Computed values

Q: What does vdW-DF2 give for NiSi2 (nickel silicide) (No. 225)?
A: The B_0 is 113 GPa.

Q: What does HSEsol give for LaScBr4Cl2 (Pm) (+1.5% uniaxial strain along [001], other dimensions held)?
A: The theoretical direct band gap is 3.597 eV.

Q: What does r2SCAN give for WPd2NiSi2 (tungsten palladium nickel silicide) (No. 156)?
A: The theoretical band gap E_g is 0.0 eV.

Task: estimate the WC result for MoVSSeTe2 (No. 156) (at 1.5 GPa).
Answer: theoretical band gap E_g 0.0 eV

Q: What does PBEsol give for YSc3B2N6 (No. 8) (under biaxial strain of -2% in the (100) plane)?
A: The V/N is 14 Å³/atom.

Q: What does WC give for PbCdTe2 (P3m1)?
A: The directionally averaged hole effective mass (harmonic mean) is 0.424 mₑ.

Task: estimate the PET-MAD-S 1.6 (machine-learned potential) result for the Zr-Au-Pb compound ZrAuPb2 (No. 129).
Answer: formation energy from the elements -0.2 eV atom⁻¹

Q: What does GW (G0W0@PBE) give for Ga3AlP4 (gallium aluminum phosphide) (No. 38)?
A: The theoretical band gap E_g is 2.1 eV.

Q: What does r2SCAN give for GaAlN2 (gallium aluminum nitride) (No. 156) (uniaxial [0001] strain of +3%)?
A: The V/N is 11 Å³/atom.

Task: estimate the SevenNet-0 (machine-learned potential) result for ZrTiSe4 (zirconium titanium selenide) (No. 59) (remark: doubtful: it relaxed to a cell whose proportions differ from the given one's by over 8%).
Answer: V/N 29 Å³/atom
In experiments on ZrTiSe4 (P2/m), the volume is 23.13 Å³/atom (diffraction).

Task: estimate the HSE06 result for BeCd3Se3Te (No. 156).
Answer: theoretical direct band gap 1.831 eV

Q: What does HSE06@PBE give for a two-dimensional crystal of HfSSe (strained +2% along both in-plane axes)?
A: The theoretical direct band gap is 1.982 eV.

Q: What does SevenNet-l3i5 (machine-learned potential) give for Bi2Ag3SbTe6 (No. 164)?
A: The B_0 is 47 GPa.

Task: estimate the PBE result for a two-dimensional crystal of TaSe2 (tantalum selenide).
Answer: density of states within about 0.2 eV of the Fermi energy 0.595 states/eV per atom

Q: What does WC give for the Au-Cu compound Au7Cu3 (No. 5) (under biaxial strain of -1.5% in the (100) plane) (remark: doubtful: the k-mesh, or the interpolation on it, may be too coarse)?
A: The density of states within about 0.2 eV of the Fermi energy is 0.304 states/eV per atom.

Task: estimate the HSE06 result for Bi2CoAlO6 (bismuth cobalt aluminum oxide) (No. 25) (remark: not the ground state).
Answer: highest spin moment of any atom 3.058 μ_B

Task: estimate the r2SCAN+rVV10 result for a two-dimensional crystal of VOCl (strained +2% along both in-plane axes).
Answer: magnetic moment 0.7 μ_B/atom

Task: estimate the PBEsol result for Heusler YCu2In (Fm-3m).
Answer: density of states within about 0.2 eV of the Fermi energy 0.336 states/eV per atom, average electron speed at the Fermi level 6.844 10⁵ m/s, Hill shear modulus 43.02 GPa, E_VRH 112.6 GPa, c11 143.0 GPa and c12 75.51 GPa

Task: estimate the r2SCAN result for TaNbO5 (tantalum niobium oxide) (No. 31) (uniaxial [001] strain of -3%).
Answer: longest O–X distance (X = first-shell neighbor) 2.172 Å and average transverse strain 1.058 %

Task: estimate the PBE+SOC result for GaInN2 (gallium indium nitride) (No. 123) (at the lattice parameters of GaScN2).
Answer: theoretical band gap E_g 0.0 eV
In experiments on In0.5Ga0.5N (alloy, wurtzite, P63mc), the band gap is 1.75 eV (film, 295 K, optical absorption).

Task: estimate the PBE result for GaAs (gallium arsenide) (No. 123) (remark: doubtful).
Answer: density of states within about 0.2 eV of the Fermi energy 0.509 states/eV per atom and average electron speed at the Fermi level 9.101 10⁵ m/s

Task: estimate the PBEsol result for SnSi7Ge8 (No. 115).
Answer: theoretical direct band gap 0.214 eV

Q: What does PBEsol give for chlorargyrite (AgCl)?
A: The V/N is 20 Å³/atom.
In the lab, AgCl (Fm-3m) shows a volume of 21.33 Å³/atom (diffraction).

Task: estimate the LDA result for Zr4CoIr3Sb4 (zirconium cobalt iridium antimonide) (No. 215).
Answer: B_0 176 GPa